DFT (r2SCAN) gives IrCu2 in I4/mmm a volume of 12.5 Å³/atom.
DFT (LDA) predicts that zinc-blende BP (uniaxial strain ε = +2.4% along [001]) has a conduction-band effective mass of 0.31 m_0. In the lab, unstrained BP (zincblende, F-43m) shows an electron mass of 0.67 m_e (300 K).
DFT (LDA) gives epsilon-ZrH2 an elastic modulus C13 of 119.8 GPa, an elastic modulus C33 of 161.3 GPa, an elastic modulus C44 of 37.54 GPa, a ν (Hill average) of 0.388, a v_L (polycrystal) of 5.752 km s⁻¹ and a polycrystalline shear wave velocity of 2.463 km s⁻¹.
DFT-PBEsol predicts that HfZr2C3 in P-3m1 has a density of 8.752 g/cc, a mean nearest-neighbour (NN) spacing of 2.320 Å, a lattice constant a of 3.287 Å, a cell length c of 8.049 Å and a Zr-site bond length averaged over the 6 nearest neighbours of 2.331 Å.
PET-OMAD-S (machine-learned potential) gives hexagonal La2O2S in P-3m1 a bulk elastic modulus of 94 GPa.
hybrid DFT (HSE06) gives vacancy-ordered double perovskite Rb2SnCl6 in Fm-3m a calculated E_g (direct) of 3.909 eV. In experiments on it, the optical gap is 4.42 eV (powder, diffuse reflectance).
DFT-PBEsol gives TiC2 in P6/mmm (fixed TiB2 cell) a lowest optical phonon frequency at Γ (imaginary shown as negative) of -533.6 1/cm.
DFT (r2SCAN) predicts that GaInN2 in R-3m (on the lattice of ScInN2) has a calculated E_g of 0.38 eV. Measurements on In0.5Ga0.5N (alloy, wurtzite, P63mc) find a band gap of 1.75 eV (film, 295 K, optical absorption).